First-principles data

AsGaInN in R3m, no. 160
functional: PBEsol
E_f: 0.16 eV/atom

hexagonal NTa2 in P-31m, no. 162
functional: LDA
E_f: -1.20 eV/atom
experiment: formation enthalpy = -270.7 kJ/mol, or -0.9352 eV/atom (298.15 K, combustion bomb calorimetry)